Computed values

compound  space group  system  functional  remark  result  expt.
monoclinic Pb$_{2}$SSe  P2/m  -1% isotropic strain within the (010) plane  DFT (PBEsol)  -  length of lattice vector a 7.276 Å; lattice constant b 4.277 Å; cell parameter along the c axis 10.29 Å; ρ 8.173 g/cm^3; average nearest-neighbor distance ⟨d$_{NN}$⟩ 2.958 Å; shortest Se–X distance (X in the first shell) 2.995 Å  -
tetragonal Pb$_{5}$SeTe$_{4}$  I4/mmm  -  DFT (PBEsol)  -  length of lattice vector a 4.515 Å; cell parameter along the c axis 31.86 Å; ρ 8.313 g/cm^3; average nearest-neighbor distance ⟨d$_{NN}$⟩ 3.148 Å  -
rhombohedral GeSc$_{2}$Se$_{2}$Te$_{2}$  R$\bar{3}$m  at 3 GPa  DFT-LDA  -  average volume per atom 24.7 A^3/atom  -
rhombohedral BiFeO$_{3}$  R3c  +1.6% uniaxial deformation along [0001]  hybrid DFT (HSE06)  not the ground state  magnetic moment 1.00 μ_B/atom  BiFeO3 (perovskite): saturation moment per atom = 0.01 μB (in a saturating field, 5 K, weak ferromagnetism of canted antiferromagnet, epitaxial film, SQUID magnetometry)
orthorhombic BaIn$_{2}$Al$_{2}$  Imm2  +1.2% isotropic strain within the (001) plane  DFT (PBEsol)  -  D(E) averaged from about 0.2 eV below to about 0.2 eV above E$_{F}$ 0.290 states/eV per atom; elastic strain energy 1.902 meV/atom; mean in-plane stress (negative in compression) 0.978 GPa  -
cubic AgCuCoAl  F$\bar{4}$3m  at 10 GPa  DFT (PBEsol)  -  D(E) averaged from about 0.2 eV below to about 0.2 eV above E$_{F}$ 0.531 states/eV per atom; average v$_{F}$ 4.856 10⁵ m/s  -
trigonal Ga$_{4}$TeSe$_{2}$S  P3m1  -  r2SCAN+D3(BJ)  -  calculated minimum vertical band gap 0.770 eV  -
cubic AgCuCoSn  F$\bar{4}$3m  at 10 GPa  DFT (PBE)  -  D(E) averaged from about 0.2 eV below to about 0.2 eV above E$_{F}$ 0.655 states/eV per atom; average v$_{F}$ 4.868 10⁵ m/s  -
rhombohedral LaGaO$_{3}$  -  +1.5% uniaxial deformation along [0001]  DFT (PBE)  -  elastic strain energy 2.002 meV/atom; tension-positive uniaxial stress 3.509 GPa  -
orthorhombic BiSeBr  Pnma  -1.6% uniaxial deformation along [100]  PBE+D3(BJ)  -  length of lattice vector a 8.088 Å; lattice constant b 4.107 Å; cell parameter along the c axis 10.55 Å; ρ 6.972 g/cm^3; average nearest-neighbor distance ⟨d$_{NN}$⟩ 2.866 Å; shortest Br–X distance (X in the first shell) 3.079 Å  BiSeBr (Pnma): a = 8.214, b = 4.108, c = 10.477 Å (powder XRD, on the paper's own axes); unstrained BiSeBr (Pnma): density = 6.94 g/cm³ (298 K, X-ray)
Mo₃ReS₇Se  P3m1, No. 156  ε_biax = -1% in the (0001) plane  PBE+D3(BJ)  -  out-of-plane strain normal to (0001) 0.494 %  -
trigonal InGa$_{3}$Se$_{3}$S  P3m1  +2.4% isotropic strain within the (0001) plane  PBE+D3(BJ)  -  average volume per atom 25.8 A^3/atom  -
Mg₄SSeTe₂  P4̄2m, #111  -  hybrid DFT (HSE06)  -  calculated minimum vertical band gap 2.716 eV  -
CdHfMoO6  P312  -  DFT (r2SCAN)  -  formation energy per atom -2.50 eV atom⁻¹  -
ScVMo2  P2/m  -  DFT (PBEsol)  -  shortest V–X distance (X in the first shell) 2.622 Å; maximum first-shell bond length around vanadium 3.186 Å  -
MgCdZnO3  P3m1  -1.5% uniaxial strain along [1-100]  DFT (PBE)  -  length of lattice vector a 3.107 Å; cell parameter along the c axis 7.818 Å; ρ 6.285 g/cm^3; average nearest-neighbor distance ⟨d$_{NN}$⟩ 2.167 Å; shortest Mg–X distance (X in the first shell) 2.124 Å; maximum first-shell bond length around magnesium 2.166 Å  -